Calculated properties

1. Sc4Cu4PO7 (space group P-3m1), well-separated dopants: r²SCAN+rVV10 (remark: doubtful: it includes the strain energy of another functional's geometry) interaction energy of the pair (negative for attraction) 0.264 eV
2. Co4InO8(001) slab (space group F-43m), 4.1 Å thick: LDA+U net moment 0.54 μB/atom
3. Ta2Ge (space group I4/mcm): DFT-PBEsol density of states within about 0.4 eV of the Fermi level 0.598 states/eV per atom
4. SrCaCr2O8(100) slab (space group I-4m2), 3.7 Å thick: HSEsol electron affinity 3.68 eV
5. SrCaIr2Si2 (space group P4mm), Co substituting for Ir, 1 in 8: MACE-MPA-0 (machine-learned potential) (remark: doubtful: it relaxed to a cell whose proportions differ from the given one's by over 8%) substitution energy 0.84 eV
6. epsilon-iron monosilicide: AM05 computed gap between filled and empty levels 0.139 eV
7. CaMg2LaAg4 (space group R-3m), neutral Mg-on-La antisite, 32-atom cell, from the pure elements: r²SCAN+D4 (remark: doubtful: it includes the strain energy of another functional's geometry) defect formation energy 0.68 eV
8. HP2-silicon(IV) sulfide (space group P21/c): PET-OMat-S (machine-learned potential) energy of formation -0.65 eV/atom; vs measured: SiS2 (Ibam): formation enthalpy -250 kJ/mol (298 K, thermochemical tables)
9. ScZrPd4Ga2 (space group P-6m2), Pt(Pd) defect (next to 3 Ga, 4 Pd, 3 Sc and 1 Zr), 1 of 16 replaced: DFT-HSE06 substitution energy -0.54 eV
10. Ba2MoO4 (space group I4/mmm): SOGGA density of states within about 0.4 eV of the Fermi level 0.401 states/eV per atom
11. Sc3Ru2Ir (space group P4/mmm): DFT-PBEsol volume 15.9 Å³/atom
12. AgAlO2 (space group Pna21), Sb substituting for Al, 1 in 8: DFT-HSE06 computed widest gap near the Fermi level 2.370 eV, computed gap between filled and empty levels 2.370 eV; vs measured: undoped AgAlO2 (Pna21): band gap 2.95 eV (powder)
13. CdZnSnSe4 (space group I-4), O(i)⁰ defect, vs. pure elements, 35 atoms/cell: MS-B86bl (remark: doubtful: it includes the strain energy of another functional's geometry) defect formation energy -0.04 eV
14. NiPd3Au3In2 (space group Cm): DFT-HSE06 volume 16.4 Å³/atom
15. paramelaconite (Cu4O3), C(O) defect (site 1 of 2), 1 of 12 replaced: DFT-HSE06 density of states within about 0.4 eV of the Fermi level 0.025 states/eV per atom, spin polarisation near the Fermi level -43.46 %, net spin moment of the cell 4 μB, largest spin moment on one atom 0.717 μB
16. L12 TiPt3 (space group Pm-3m), (311) surface, 4.7 Å film: PET-MAD-S 1.6 (machine-learned potential) surface energy 2.13 J/m2
17. Cd2SnGeP4 (space group I-4), (100) surface, 11.6 Å film: DFT-r2SCAN electron affinity 4.07 eV
18. WVS2Te2 (space group P-6m2), In(V) defect, 1 of 4 replaced: r²SCAN+D3(BJ) substitution energy 2.60 eV
19. CdCuSi2P4 (space group I-4): DFT-HSE06 (remark: doubtful: it includes the strain energy of another functional's geometry) energy of mixing from CuSiP2 and CdSiP2 in the I-42d structure 34.61 meV/atom
20. Hf3AlN2 (space group P63/mmc), neutral Hf-on-Al antisite, 48-atom cell: DFT-HSE06 density of states within about 0.4 eV of the Fermi level 0.226 states/eV per atom
21. PdCu4In (space group F-43m), H(i)⁰ defect, vs. pure elements, 24 atoms/cell: OFR2 (remark: doubtful: it includes the strain energy of another functional's geometry) defect formation energy 0.28 eV
22. Hf5SnSb2(101) slab (space group I4/mcm), 10.0 Å thick: DFT-r2SCAN work function 3.91 eV
23. SnCr2Te4 (space group I41/amd), neutral Te vacancy, 28-atom cell: DFT-r2SCAN (remark: doubtful: the moment doesn't fit the electron count, so bands are partly filled on this k-mesh) net spin moment of the cell 27.22 μB, largest spin moment on one atom 3.785 μB
24. Ni2Al9 (space group P21/c): SG4 density of states within about 0.4 eV of the Fermi level 0.332 states/eV per atom
25. ScWF6 (space group Fm-3m), Ta(W) defect, 1 of 4 replaced: DFT-r2SCAN (remark: doubtful: a missing or small moment may come from starting with too little spin, or none) lattice constant a 8.131 Å, mean distance from the doped site to its 6 nearest neighbours 1.993 Å, change in volume per atom 0.430 %
26. In2GaAl2As5 (space group I-4m2), Hg(Al) defect, 1 of 6 replaced: DFT-PBEsol (remark: doubtful: it relaxed to a cell whose proportions differ from the given one's by over 8%) substitution energy 1.68 eV
27. YNi2SiP(100) slab (space group I4mm), 5.8 Å thick: DFT-r2SCAN surface energy 1.82 J/m2
28. Zr2Ni4GaSb (space group C2/m): DFT-r2SCAN density of states within about 0.4 eV of the Fermi level 0.506 states/eV per atom
29. Pb4O2SBr2 (space group C2/m): SevenNet-0 (machine-learned potential) volume 27.1 Å³/atom
30. Ta2MnFe (space group P4/mmm), Cu substituting for Mn, 1 in 8: DFT-r2SCAN lattice constant a 3.060 Å, lattice constant c 6.093 Å, mean distance from the doped site to its 8 nearest neighbours 2.663 Å, change in volume per atom 0.430 %
31. Ti3Rh2Pt2 (space group C2/m), (001) surface, 6.3 Å film: BLYP work function 4.19 eV
32. TiW3N4 (space group Imm2), (100) surface, 4.3 Å film: r²SCAN+D3(BJ) density of states within about 0.2 eV of the Fermi level 0.786 states/eV per atom